Crystal & Symmetry & Case & Method & Calculated band gap [eV] & measured \\
\hline
monoclinic Co2Pt2Ni3 & No. 12 & - & PBEsol+DMFT & 0.00 & - \\
(1 1 1) cubic Ca6Mg2N surface & No. 225 & 5.9 Å film & HSE06 & 0.00 & - \\
orthorhombic Zn3S2Se & No. 36 & - & PBEsol+D3(BJ) & 1.57 & - \\
(1 0 0) tetragonal Mg2CuInS4 surface & No. 121 & 5.6 Å film & r²SCAN & 1.22 & - \\
Rb2NiBr5 & I4mm & - & HSE06 & 1.05 & - \\
(10-10) hexagonal Fe3As surface & No. 194 & 8.7 Å film & r²SCAN & 0.00 & - \\
Ti3Pd3Ge2Si & - & (10-10) slab, about 11 Å thick (on the ordered crystal's own axes), with Pt for the outermost Ge & r²SCAN & 0.00 & - \\
(1 1 0) monoclinic TaNi5 surface & No. 12 & 12.8 Å film & HSE06 & 0.00 & - \\
rhombohedral Li4BaBi2 & No. 166 & - & HSE06 & 0.90 & - \\
Au3CuSn3 & R-3 & - & HSE06 & 0.00 & - \\
monoclinic BaSrY2F10 & No. 12 & - & LDA & 6.12 & - \\
NbW4Mo & Amm2 & (110) surface, 7.8 Å film & HSE06 & 0.00 & - \\
(10-10) rhombohedral LiOsF6 surface & No. 148 & 4.6 Å film & mBEEF & 1.24 & - \\
CaPdPtGe2 & I-4m2 & (100) surface, 8.6 Å film & optB88-vdW & 0.00 & - \\
monoclinic Sb6S4Te5 & No. 12 & - & HISS+SOC & 0.71 & - \\
monoclinic CrAlSe3 & No. 11 & - & HSE06 & 1.62 & - \\
SnPtO4 & I41md & - & GGA-PBEsol & 0.74 & - \\
SrCF & C2/m & (010) surface, 6.1 Å film & r²SCAN & 3.81 & - \\
(0 1 0) orthorhombic In2GaP2Sb surface & No. 44 & 12.5 Å film & HSE06 & 1.36 & - \\
(1 0 0) tetragonal Mn2Fe5Co surface & No. 107 & 5.9 Å film & HSE06 & 0.00 & - \\
monoclinic CoCu2 & No. 10 & - & HSEsol & 0.00 & - \\
TiPd & P4/mmm & (110) surface, 9.9 Å film & r2SCAN+rVV10 & 0.00 & - \\
monoclinic ordered LaSi0.125Ge0.875 & No. 8 & - & HSE03 & 0.00 & - \\
BaPb3 & - & (0001) slab, about 14 Å thick, with In for the outermost Pb & HSE06 & 0.00 & - \\
monoclinic Mn2FeNi & No. 8 & - & HSE06 & 0.00 & - \\
(11-20) rhombohedral ordered CdS0.4Se0.6 surface & No. 160 & 6.3 Å film & rev-vdW-DF2 & 1.52 & - \\
monoclinic K5AuCl4 & No. 12 & - & r²SCAN & 3.76 & - \\
triclinic In3Se2S2 & No. 2 & - & r²SCAN & 0.00 & - \\
(1 0 1) tetragonal SrCa2Au3 surface & No. 123 & 3.4 Å film & GGA-PBEsol & 0.00 & - \\
(0 0 1) monoclinic Pd8AuZn2 surface & No. 12 & 5.9 Å film & HSE12 & 0.00 & - \\
(0 1 0) orthorhombic AgInTe2 surface & No. 33 & 13.6 Å film & N12-SX & 1.59 & bulk AgInTe2 (I-42d): band gap 1.03 eV \\
(1 0 0) tetragonal NiTe surface & No. 87 & 9.0 Å film & GGA-PBEsol & 0.00 & - \\